Compound & Symmetry & Case & observed & Theory & Mean atomic volume [Å^3/atom] \\
\hline
Sn2CdS3 & P-3m1, trigonal & - & - & SevenNet-l3i5 (machine-learned potential) & 23.6 \\
Zn2SSe & P3m1, trigonal & - & - & PBE+D3 & 21.1 \\
Al3AsSb2 & Imm2, orthorhombic & - & - & GGA-PBEsol & 27.0 \\
Ga2PAs & P3m1, trigonal & - & - & GGA-PBE & 22.3 \\
GaAl3N4 & P-43m, cubic & - & - & rVV10 & 11.0 \\
dinickel germanide & P63/mmc, hexagonal & at a pressure of 10 GPa & - & GGA-PBE & 11.3 \\
Sr2ZnWO6 & P21/c & -0.75% uniaxial strain along [010] & unstrained Sr2ZnWO6 (P21/c): volume 12.52 Å³/atom (diffraction) & PET-MAD-S 1.6 (machine-learned potential) & 12.5 \\
ZrMo2ReS8 & P3m1, trigonal & -2.4% equibiaxial strain in (0001) & - & PBE+D3(BJ) & 17.5 \\
Ni5Pd & P-3m1, trigonal & - & - & EAM (force field) & 11.8 \\
Mg5Hg & P2/m, monoclinic & - & - & GGA-PBEsol & 21.7 \\
SrGeO3 & R32 & at 10 GPa & SrGeO3 (C2/c) at ambient pressure: volume 15.91 Å³/atom (293 K, diffraction) & rigid-ion Morse (force field) & 11.8 \\
beta-quartz GeO2 & P6222 & - & GeO2 (P42/mnm): volume 9.26 Å³/atom (diffraction) & SevenNet-l3i5 (machine-learned potential) & 16.8 \\
cubic perovskite CsHgF3 & Pm-3m & -1.2% biaxial strain in the (001) plane & unstrained CsHgF3 (Pm-3m): volume 19.09 Å³/atom (diffraction) & GGA-PBEsol & 18.9 \\
ZrOS & P-4m2 & - & ZrOS (P213): volume 15.40 Å³/atom (diffraction) & LDA & 18.0 \\
Ga2AlN3 & Imm2 & - & - & SevenNet-l3i5 (machine-learned potential) & 11.4 \\
hcp iridium & - & - & Ir (Fm-3m): volume 14.15 Å³/atom (diffraction) & GGA-PBEsol & 14.1 \\